Calculated properties

AlB₃N₄ (space group Pmm2, orthorhombic) / GFN1-xTB (tight binding) (remark: doubtful: it relaxed to a cell whose proportions differ from the given one's by over 8%) / theoretical energy band gap: 0.64 eV
gray As, +1.2% uniaxial strain along [1-100] / PBE+D3(BJ) / theoretical energy band gap: 0.00 eV [lab value: unstrained As (amorphous): band gap = 1.18 eV (300 K)]
matlockite-type SrFI / r2SCAN+rVV10 / theoretical energy band gap: 4.91 eV
Cu₂NF (space group P4̄m2, tetragonal), +1.2% uniaxial strain along [110] / DFT (LDA) / theoretical energy band gap: 0.00 eV
TiPt₂Se₆ (space group P3̄m1, trigonal), +2.4% uniaxial strain along [1-100], other dimensions held / GFN1-xTB (tight binding) / theoretical energy band gap: 0.00 eV
FeNiB₂ (space group Amm2, orthorhombic), -1.2% uniaxial strain along [010] / DFT-PBE / theoretical energy band gap: 0.00 eV
Zr₂N (space group P4₂/mnm, tetragonal) / revPBE / theoretical energy band gap: 0.00 eV
TiSSe (space group P3m1) / PW91 / theoretical energy band gap: 0.00 eV
CaCdO₂ (space group P4/mmm, tetragonal) / rSCAN / theoretical energy band gap: 0.97 eV [lab value: Cd0.5Ca0.5O (alloy, Fm-3m): optical gap = 2.83 eV]
NaGaO₂ (space group P4/mmm, tetragonal) / revTPSS / theoretical energy band gap: 0.00 eV
MgS (space group F-43m) / HSE03 / theoretical energy band gap: 4.30 eV
cubic BaZrO3 (space group Pm-3m) / HSE06@PBE / theoretical energy band gap: 5.05 eV [lab value: band gap = 4.74 eV (cubic perovskite, UV-visible transmittance)]
Tl₂Te₅ (space group I4/m, tetragonal) / DFT (LDA) / theoretical energy band gap: 0.00 eV
SiCN₂H₅BrCl₂ (space group Pmm2, orthorhombic), at 2 GPa / HSE06@PBE / theoretical energy band gap: 1.45 eV
AsAlO3 (space group R3m), at 3 GPa / GW (G₀W₀@PBE) / theoretical energy band gap: 5.41 eV
Fe5Co2PdNi2 (space group P4/mmm), +1.5% uniaxial strain along [001], other dimensions held / DFT-PBE / theoretical energy band gap: 0.00 eV
InGaSSe (space group P-6m2) / LDA (VWN) / theoretical energy band gap: 0.40 eV
CuGaW₂O₈ (space group P2, monoclinic), +1.5% biaxial strain in the (010) plane / DFT-PBE / theoretical energy band gap: 0.51 eV
ordered Sn₀.₅Si₀.₅O₂ (space group Pmma, orthorhombic) / revPBE / theoretical energy band gap: 2.46 eV
Ba₂SrZr₃O₉ (space group Pmm2, orthorhombic) / HSEsol / theoretical energy band gap: 4.70 eV
thiospinel ZnCo₂S₄ / DFT-PBE / theoretical energy band gap: 0.63 eV
Ga2Al2AsP3 (space group Fmm2), +2% uniaxial strain along [010] / HSE06@PBE (remark: doubtful: the k-points may have missed a band edge, or a crossing of bands) / theoretical energy band gap: 2.06 eV
SnPtS₄ (space group P2/m, monoclinic), at 2 GPa / PBE+D3(BJ) / theoretical energy band gap: 0.40 eV
CdZn₅S₆ (space group P3m1, trigonal) / MS2 / theoretical energy band gap: 2.03 eV
In₂CS (space group R3m, rhombohedral) / DFT-HSE06 / theoretical energy band gap: 0.54 eV
ScSbSeTe₂, 2D slab, on the lattice of AsSbSeTe2 / rSCAN / theoretical energy band gap: 1.21 eV
TaNb2CN2 (space group C2) / rSCAN / theoretical energy band gap: 0.00 eV
RuCuAl₄ (space group P2₁/m, monoclinic) / DFT-PBEsol / theoretical energy band gap: 0.00 eV
ordered Sr₀.₅Ca₀.₅F₂ (space group R3̄m, rhombohedral) / HSE06@PBE / theoretical energy band gap: 9.13 eV
KYHf₂O₆ (space group Amm2, orthorhombic) / DFT (LDA) / theoretical energy band gap: 3.86 eV
SnBi2Te4 (space group I-4m2) / HSEsol / theoretical energy band gap: 0.00 eV
ordered PtSi₀.₂₅Sn₀.₇₅ (space group Pm, monoclinic) / DFT-PBEsol / theoretical energy band gap: 0.00 eV